Calculated properties

tetragonal TlSe / r2SCAN meta-GGA / volume 29 Å³/atom; vs lab value: volume = 28.02 Å³/atom (diffraction)
HfSiC2 [#156] / SevenNet-0 (machine-learned potential) / volume 13 Å³/atom